| Formula | Symmetry | System | Functional | Remark | Result | experiment |
|---|---|---|---|---|---|---|
| MoSeTe | - | two-dimensional (2D) nanosheet | PBEsol | without LO-TO splitting | highest zone-center phonon frequency 327 cm⁻¹ | - |
| orthorhombic gold oxide Au$_2$O$_3$ | Fdd2, No. 43 | +2.4% uniaxial strain along [001] | AM05 | - | hole mass (harmonic mean over directions) 2.294 m_e; energy relative to the unstrained cell 1.019 meV/atom; uniaxial stress, positive in tension 1.017 GPa | - |
| Hf2ZrSiO8 | Amm2 | - | mBJ | - | mean electron effective mass 3.53 electron masses | - |
| cubic rubidium silver fluoride RbAgF$_3$ | Pm$\bar{3}$m, No. 221 | +1% uniaxial strain along [111] | LDA | - | lattice constant a 4.259 Å; density 5.380 g/cm³; mean distance to the nearest neighbour 2.303 Å; shortest distance from Rb to its first shell of neighbours 2.998 Å; longest distance from Rb to its first shell of neighbours 3.026 Å; mean transverse strain -0.412 % | - |
| hexagonal europium manganese phosphide Eu$_2$Mn$_{12}$P$_7$ | P$\bar{6}$, No. 174 | - | PBE+U | - | largest spin moment on one atom 6.630 μB | - |
| tetragonal strontium titanium tin oxide Sr$_2$TiSnO$_6$ | P4/mmm, No. 123 | at 4 GPa | PET-MAD-S 1.6 (machine-learned potential) | - | volume 12.4 Å³ per atom | - |
| orthorhombic palladium platinum germanide Pd$_5$PtGe$_3$ | Amm2, No. 38 | -3% biaxial strain in the (001) plane | PET-OMAD-S (machine-learned potential) | - | volume 14.6 Å³ per atom | - |
| trigonal W-Ru compound W$_2$Ru | P$\bar{3}$m1, No. 164 | - | LDA (VWN) | - | density of states within about 0.2 eV of the Fermi level 1.299 states/eV per atom; mean Fermi velocity 4.061 10⁵ m/s | - |
| NiAg3 | Pm-3m | - | AM05 | - | volume 15.0 Å³ per atom | - |
| Ru3IrCo3 | P3m1 | -3% uniaxial strain along [0001] | PBE | - | net magnetic moment 0.61 μB per atom | - |
| collinsite (Ca$_2$MgH$_4$P$_2$O$_{10}$) | - | +2% biaxial strain in the (001) plane | PBEsol | - | volume 10.0 Å³ per atom | unstrained Ca2MgH4P2O10 (P-1): volume = 9.77 Å³/atom (diffraction) |
| Sr2ZrHfS6 | P-3m1 | at 4.5 GPa | PET-OMAD-S (machine-learned potential) | - | volume 21.4 Å³ per atom | - |
| cubic HfOS | P2$_1$3, No. 198 | +1.5% biaxial strain in the (001) plane | PBEsol | - | density 8.307 g/cm³; mean distance to the nearest neighbour 2.227 Å; shortest distance from Hf to its first shell of neighbours 2.061 Å; longest distance from Hf to its first shell of neighbours 2.075 Å; strain normal to the (001) plane -1.447 % | - |
| Ru2AsS | Pmm2 | - | LDA | - | volume 14.6 Å³ per atom | - |
| tetragonal ordered In$_{0.5}$Sc$_{0.5}$N | P$\bar{4}$m2, No. 115 | on the lattice of InGaN2 | PBE | - | mean distance to the nearest neighbour 2.060 Å; mean distance from the Sc site to its 4 nearest neighbours 2.042 Å | - |
| triclinic YTaBr$_2$Cl$_6$ | P1, No. 1 | +1% uniaxial strain along [001] | PET-MAD-S 1.6+D3(BJ) (machine-learned potential) | - | volume 29.3 Å³ per atom | - |
| trigonal MgCo$_6$Si$_4$Ge$_2$ | P3m1, No. 156 | +2% biaxial strain in the (0001) plane | PBEsol | - | volume 12.3 Å³ per atom | - |
| tetragonal barium aluminum lead oxide BaAl$_2$PbO$_6$ | P4/mmm, No. 123 | at 1.5 GPa | LAK | - | density of states within about 0.2 eV of the Fermi level 0.443 states/eV per atom | - |
| orthorhombic niobium manganese carbide NbMnC | Pnc2, No. 30 | +1.2% uniaxial strain along [001] | r²SCAN | - | density of states within about 0.4 eV of the Fermi level 0.471 states/eV per atom; spin polarisation near the Fermi level 6.07 %; largest spin moment on one atom 2.460 μB | - |
| rutile-type FeF$_2$ | - | - | PBE | - | volume 12.5 Å³ per atom | volume = 12.16 Å³/atom (diffraction) |
| tetragonal copper tin oxide CuSn$_3$O$_4$ | P4mm, No. 99 | - | PBE+D3(BJ) | - | volume 16.4 Å³ per atom | - |
| tetragonal Ag-Zr compound AgZr$_2$ | I4/mmm, No. 139 | - | PET-OMat-S (machine-learned potential) | - | lowest optical phonon at the zone centre (negative if imaginary) 111.0 cm⁻¹ | - |
| zabuyelite (Li$_2$CO$_3$) | C2/c, No. 15 | +0.8% biaxial strain in the (001) plane | PBEsol | - | energy relative to the unstrained cell 0.367 meV/atom; mean in-plane stress, positive in tension 0.909 GPa | - |
| LiMnPO4 | I-4 | - | PBEsol | - | lattice constant a 4.829 Å; lattice constant c 7.447 Å; density 3.000 g/cm³; mean distance to the nearest neighbour 1.684 Å | LiMnPO4 (lithiophilite, Pnma): density = 3.5 g/cm³ |